Calculated properties

InAl2Sb3 in Imm2
functional: MACE-MPA-0+D3(BJ) (machine-learned potential)
volume: 30.6 Å³ per atom

KLaIrO4 in I4mm
functional: PBEsol
volume: 13.6 Å³ per atom

L10 CoPt in P4/mmm
functional: PET-OMat-S (machine-learned potential)
volume: 13.4 Å³ per atom
experiment: volume 13.34 Å³/atom (diffraction)

MoSTe in R3m
functional: r2SCAN+rVV10
volume: 21.3 Å³ per atom